Experimentally, SrTe (Fm-3m) has a density of 4.83 g/cm³ (rock-salt) and a = 6.659 Å (powder, X-ray diffraction). When rock-salt SrTe (space group Fm-3m) is calculated with DFT (PBE), the density ρ is 4.701 g cm⁻³, the mean nearest-neighbour distance is 3.362 Å, the unit-cell parameter a is 6.725 Å and the average nearest-neighbor distance at the 6-coordinate Te site is 3.362 Å.
We ran HSE06@PBE on trigonal SSeZn$_{2}$ (space group P3m1) (-1% uniaxial strain along [0001]) and found that its calculated bandgap is 2.6 eV.
We ran optB86b-vdW on tetragonal AgGaSeTe (space group P4mm) (on the lattice of InGaSeTe) and found that its mean Fermi velocity ⟨v$_{F}$⟩ is 5.665 10⁵ m/s.
When CrIr3 (space group Pm-3m) is calculated with DFT (PBEsol), the cell volume per atom is 13 A^3/atom.
When GaAl2Sb2As (space group Imm2) is calculated with r2SCAN meta-GGA, the unit-cell parameter a is 4.255 Å, the cell length b is 12.74 Å, the lattice parameter c is 5.996 Å, the density ρ is 4.518 g cm⁻³, the mean nearest-neighbour distance is 2.536 Å and the shortest Ga–neighbor distance in the first coordination shell is 2.527 Å.
When orthorhombic AgAlCuPt (space group Pmmm) (+0.8% uniaxial strain along [010]) is calculated with DFT (PBEsol), the DOS within ~0.2 eV of E$_{F}$ is 0.375 states/eV per atom, the mean Fermi velocity ⟨v$_{F}$⟩ is 7.023 10⁵ m/s, the elastic strain energy is 0.098 meV atom⁻¹ and the uniaxial normal stress (compression negative) is 0.312 GPa.
We ran SevenNet-l3i5 (machine-learned potential) on trigonal Cd$_{3}$S$_{8}$Zn$_{5}$ (space group P3m1) and found that its second-order elastic constant C$_{44}$ is 16.62 GPa, its Poisson's ratio ν$_{H}$ in the Hill approximation is 0.348, its longitudinal acoustic velocity (polycrystalline average) is 4.569 km s⁻¹, its aggregate shear-wave velocity V$_{S}$ is 2.204 km s⁻¹ and its elastic-constant Debye temperature T$_{D}$ is 261.7 K.
Measurements on Ir (Fm-3m) find a shear modulus of 200 GPa, a Young's modulus of 520 GPa (291 K), a C11 of 580 GPa (single crystal, 300 K) and a C12 of 242 GPa (fcc, 298 K). We ran DFT (PBEsol) on iridium and found that its DOS within ~0.2 eV of E$_{F}$ is 0.916 states/eV per atom, its mean Fermi velocity ⟨v$_{F}$⟩ is 7.904 10⁵ m/s, its G$_{H}$ is 244.6 GPa, its E$_{Hill}$ is 605.9 GPa, its second-order elastic constant C$_{11}$ is 645.6 GPa and its second-order elastic constant C$_{12}$ is 256.4 GPa.
We ran r2SCAN meta-GGA on Pt2Pd2GeSi3 (space group Pm) (at 20 GPa) and found that its cell volume per atom is 14 A^3/atom.
In the lab, FeSi2 (P4/mmm) shows a volume of 12.88 Å³/atom (diffraction). We ran DFT (PBEsol) on hexagonal iron disilicide (space group P6/mmm) (remark: doubtful) and found that its cell volume per atom is 12 A^3/atom.
We ran r2SCAN+rVV10 on trigonal Cu$_{2}$Ru$_{4}$Ta$_{3}$Ti$_{3}$ (space group P$\bar{3}$m1) (-1.2% biaxial strain in the (0001) plane) (remark: doubtful: the average over energy may be far from the value at the Fermi level itself, and can even change the other way) and found that its DOS within ~0.4 eV of E$_{F}$ is 0.496 states/eV per atom.
We ran DFT (PBE) on tetragonal GaIn$_{2}$Sb$_{3}$ (space group I$\bar{4}$m2) (remark: without LO-TO splitting) and found that its ω$_{max}$(Γ) is 192 cm-1.
We ran r2SCAN meta-GGA on a 2D sheet of BiSc$_{5}$Se$_{2}$Te$_{7}$ and found that its harmonic mean of the directional hole effective masses is 0.339 mₑ.
We ran DFT (PBE) on monoclinic Ga$_{3}$InO$_{6}$ (space group Cm) (-3% uniaxial strain along [100]) (remark: doubtful) and found that its harmonic mean of the directional hole effective masses is 3.073 mₑ.
We ran PET-MAD-S 1.6 (machine-learned potential) on rhombohedral Al$_{2}$Ga$_{2}$InSb$_{5}$ (space group R3m) and found that its second-order elastic constant C$_{44}$ is 22.54 GPa, its Poisson's ratio ν$_{H}$ in the Hill approximation is 0.274, its Vickers hardness H$_{V}$ from an empirical formula is 3.827 GPa, its longitudinal acoustic velocity (polycrystalline average) is 4.030 km s⁻¹, its aggregate shear-wave velocity V$_{S}$ is 2.248 km s⁻¹ and its elastic-constant Debye temperature T$_{D}$ is 238.8 K.
We ran DFT (PBE) on tetragonal BeSe$_{5}$Zn$_{4}$ (space group I$\bar{4}$m2) and found that its unit-cell parameter a is 3.961 Å, its lattice parameter c is 28.29 Å, its density ρ is 4.980 g cm⁻³ and its mean nearest-neighbour distance is 2.418 Å.
As measured, MoO2 (monoclinic, P21/c) has a density of 6.34 g/cm³. We ran DFT (PBE) on tetragonal molybdenum dioxide (space group I4/m) and found that its density ρ is 4.870 g cm⁻³, its mean nearest-neighbour distance is 2.009 Å, its unit-cell parameter a is 10.45 Å, its lattice parameter c is 3.197 Å and its shortest interatomic distance involving Mo is 1.988 Å.
When tetragonal Co$_{4}$Ge$_{7}$Nb$_{4}$ (space group I4/mmm) is calculated with DFT (PBE), the unit-cell parameter a is 12.96 Å and the lattice parameter c is 5.142 Å.
When tetragonal KLuO$_{6}$Sn$_{2}$ (space group P4/mmm) is calculated with r2SCAN meta-GGA, the conduction-band effective mass is 0.25 mₑ.
When monoclinic C$_{7}$Sn (space group Cm) is calculated with DFT-LDA, the cell volume per atom is 10 A^3/atom.
We ran MACE-MPA-0 (machine-learned potential) on TaVSe5 (space group I4mm) and found that its cell volume per atom is 37 A^3/atom.
When GeCSi2O8 (space group P3) (at 15 GPa) is calculated with DFT (PBE), the harmonic mean of the directional hole effective masses is 1.732 mₑ.
When In2Al3P2As3 (space group R3m) (at 2 GPa) is calculated with r2SCAN meta-GGA, the relative volume change is -2.576 %.
When BaSc2ZrO6 (space group I-42m) is calculated with SevenNet-l3i5 (machine-learned potential), the cell volume per atom is 13 A^3/atom.